Formula & Symmetry & Theory & Result & experimental value \\
\hline
rhombohedral HfNbONS2 & R3m & HSE06, on the structure from r2SCAN+rVV10 & electronic contribution to the relative permittivity at the HSE06 level 8.32 & - \\
Nb2Se9 & P-1 & G₀W₀@r2SCAN, with spin-orbit coupling where it matters, averaged at 300 K, over all directions & average electron effective mass m_e* from G0W0 1.31 m_0 & - \\
hexagonal WSeS & P-6m2 & HSE06+D3 & calculated band-gap energy 1.17 eV & WSeS (P3m1): optical gap = 1.84 eV (film, 1 layer, photoluminescence band centre) \\
hexagonal Na2As & P-62m & DFT-r2SCAN & reflectance difference between polarizations at 555 nm 67 points & - \\